Q: What does r²SCAN give for the (0001) surface of Al2WO6 (P-31m)?
A: The valence band maximum below the vacuum level is 9.2 eV.

Task: estimate the r²SCAN+rVV10 result for the (10-1) surface of K2In2Te3 (C2/m).
Answer: E_surf 0.3 J/m^2

Q: What does r²SCAN give for YScO2(O2) (P2_1/m)?
A: The r2SCAN-BTE κl ∥ a at 300 K is 10.90 W m-1 K-1, the phonon thermal conductivity along b at 300 K from r²SCAN Boltzmann transport calculations is 13.34 W m-1 K-1, the phonon thermal conductivity along the c axis at 300 K from r2SCAN Boltzmann transport calculations is 10.88 W m-1 K-1, the Λ50 at 300 K (phonon BTE, r2SCAN) is 37.6 nm, the mean κ_lat at 300 K with no phonon–isotope scattering (r2SCAN phonon BTE) is 11.73 W m-1 K-1 and the r2SCAN BTE 4ph share of heat-carrying phonon scattering at T = 300 K is 3.0 %.

Q: What does r²SCAN give for Zr2BeAs (P2_1/m)?
A: The bulk modulus K is 139 GPa.

Task: estimate the HSE result for α-copper gallium oxide.
Answer: calculated direct band gap 3.82 eV and calculated energy gap including spin-orbit interaction 2.45 eV
In experiments on CuGaO2 (R-3m), the band gap is 2.55 eV (powder, optical absorption). In experiments on CuGaO2 (Pna21), the optical gap is 1.47 eV (at an unstated temperature, by diffuse reflectance, on a powder).

Task: estimate the r²SCAN result for MoGeAs (C2/m).
Answer: mass per unit volume 8.00 g/cm^3, formation energy with respect to competing phases 55 meV/atom, cohesive energy 4.29 eV/atom and density of states at the Fermi energy 0.11 per eV per atom

Q: What does r²SCAN+rVV10 give for a (102)-oriented surface of Cs2TeO4 (cesium tellurate) (Pnma)?
A: The E_surf is 0.3 J/m^2.

Task: estimate the r²SCAN+rVV10 result for CuBS2 (I-42d).
Answer: modulus of rigidity (G) 70 GPa and Young's modulus 177 GPa

Task: estimate the r²SCAN result for La2SnO5 (P2_1/c).
Answer: modulus of rigidity (G) 48 GPa and Young's modulus 128 GPa

Q: What does HSE06+D3 give for CdZn3S4 (P-43m)?
A: The calculated direct band gap is 3.04 eV, the mass per unit volume is 4.43 g/cm^3 and the formation energy with respect to competing phases is 15 meV/atom.
In the lab, Cd0.25Zn0.75S (alloy, P63mc) shows a band gap of 3.2 eV (film, optical absorption).

Q: What does r²SCAN give for Tl5SbO5 (Cmc2_1)?
A: The mean atomic volume is 20 Å^3/atom.
As measured, it has a volume of 19.52 Å³/atom (diffraction).

Task: estimate the r²SCAN result for Mn3FeGe2 (Ibam).
Answer: second-highest principal plasma energy divided by the highest 0.96, integrated solar absorptance A_sol of an optically flat surface 43 %, luminous transmittance in daylight (200 nm film) 0.00 %, plasmonic FOM (−Re ε/Im ε) at 555 nm 0.14, reflectance at 555 nm 54 % and ΔR between polarizations at 555 nm 6 points

Task: estimate the r²SCAN result for LuP3O9 (lutetium metaphosphate) (Cc).
Answer: mass per unit volume 3.69 g/cm^3, formation energy with respect to competing phases 11 meV/atom and cohesive energy 5.79 eV/atom

Task: estimate the r²SCAN result for Sc6SbSe4 (Cmcm) (remark: the magnetic order is undecided).
Answer: maximum local moment m_max 0.09 μ_B, μ_0M_s 0.03 T, absolute spin polarisation at the Fermi level 6 % and lowest energy among non-FM spin configurations, referenced to FM 1 meV per magnetic atom

Q: What does r²SCAN+rVV10 give for a (100)-oriented surface of Mg(OH)F (magnesium hydroxyfluoride) (Pnma)?
A: The E_surf is 0.9 J/m^2.

Task: estimate the r²SCAN+rVV10 result for AgSbTe2 (silver antimony telluride) (P4/mmm).
Answer: mean atomic volume 28 Å^3/atom
As measured, it has a volume of 27.91 Å³/atom (293 K, diffraction).